Simulation summary

[r2SCAN+rVV10] Fe2La2I (#194): shortest Fe–Fe bond length = 2.39 Å, dNN(La–Fe) = 3.04 Å, dNN(La–I) = 3.51 Å
[r²SCAN] wurtzite gallium phosphide (10-10) surface (#186), outermost layer GaP, subsurface GaP, from the bulk band edges: conduction band minimum below the vacuum level = 3.65 eV; vs experiment: GaP (F-43m): electron affinity 3.8 eV